Simulation summary

Formula; Symmetry; Case; Theory; Remark; Calculated bandgap energy [eV]; lab value
cubic MnCoAlSi; F-43m, No. 216; (110) surface, 5.9 Å thick layer; PBE; doubtful; 0.00; -
monoclinic ordered WS0.25Se1.75; Cm, No. 8; 2D sheet, 2 ML; SCAN; -; 1.40; -
silicon; -; -; PBE; -; 0.62; band gap = 1.09 eV (300 K, thermal gap)
trigonal Sc2InN3; P-3m1, No. 164; (10-10) surface, 11.1 Å thick layer; r2SCAN; -; 0.46; -
rhombohedral tungsten disulfide; -; 2D sheet, 2 ML; LDA; -; 1.31; WS2 (R3m): band gap = 2.38 eV (nanostructure, 1 layer, 295 K, scanning tunnelling spectroscopy)
CuAl; R-3m; (11-20) surface, 4.1 Å film; r2SCAN; -; 0.00; bulk CuAl (C2/m): band gap = 0 eV (metallic, no gap)
trigonal CuSb2GaSe5; P3m1, No. 156; 2D sheet, 1-layer-thick film; PBE+D3(BJ); -; 0.00; -
cubic TaAl12; Im-3, No. 204; -; PBEsol; -; 0.00; -
K2TaNbS6; Pm; -; HSE06@PBE; -; 1.07; -
β-germanium nitride; -; -; HSE06@PBE; -; 3.26; -
GaAlAsSb; P3m1; -; GLLB-SC; -; 0.96; -
hcp Ru; P63/mmc; (0001) surface, 6.4 Å film; LDA (VWN)+SOC; -; 0.00; bulk Ru (hexagonal, P63/mmc): band gap = 0 eV (a metal, no gap)
monoclinic Na5InSe4; P2_1/m, No. 11; -; HSE06@PBE; -; 2.29; -
orthorhombic GaAl2Sb2As; Imm2, No. 44; -; HSE06@PBE; -; 1.15; -
rock-salt SrS; Fm-3m; -; HSE06; -; 3.47; band gap = 4.1 eV (298 K)
TiSSe; -; 2D sheet; LDA; -; 0.34; -